{"compound": "GaInS3", "space_group": "P61", "method": "r2SCAN meta-GGA", "formation energy per atom [eV/atom]": -0.8}
{"compound": "VGe2", "space_group": "P6222", "system": "(11-21)-oriented surface, slab: large", "method": "BEEF-vdW, on RPBE's structures", "ΔE_OH* (BEEF-vdW) [eV]": -1.01, "ΔE_OOH* (BEEF-vdW) [eV]": 2.13, "ΔE(*OH) − ΔE(*OOH) from DFT with BEEF-vdW [eV]": -3.137}
{"compound": "Al32Zr8C32O", "space_group": "P3m1", "system": "without spin polarization", "method": "r2SCAN meta-GGA", "theoretical density [g/cm³]": 3.85, "E_coh [eV/atom]": 5.95, "total DOS at the Fermi energy [per eV per atom]": 0.242}
{"compound": "GaPt2", "space_group": "Pmma", "method": "r2SCAN meta-GGA", "atomic volume [Å3/atom]": 15, "expt.": "volume 14.74 Å³/atom (diffraction)"}
{"compound": "Ba2CrO5", "space_group": "C2/m", "method": "r2SCAN meta-GGA", "atomic volume [Å3/atom]": 18}
{"compound": "AlAg3", "space_group": "Pmmn", "method": "r2SCAN meta-GGA", "atomic volume [Å3/atom]": 17}
{"compound": "Bi3CuZr5", "space_group": "P63/mcm", "method": "r2SCAN meta-GGA", "compression modulus [GPa]": 112}
{"compound": "Ti6Ba4Si4O25", "space_group": "C2/m", "method": "r2SCAN+U", "G [GPa]": 56, "elastic modulus [GPa]": 146}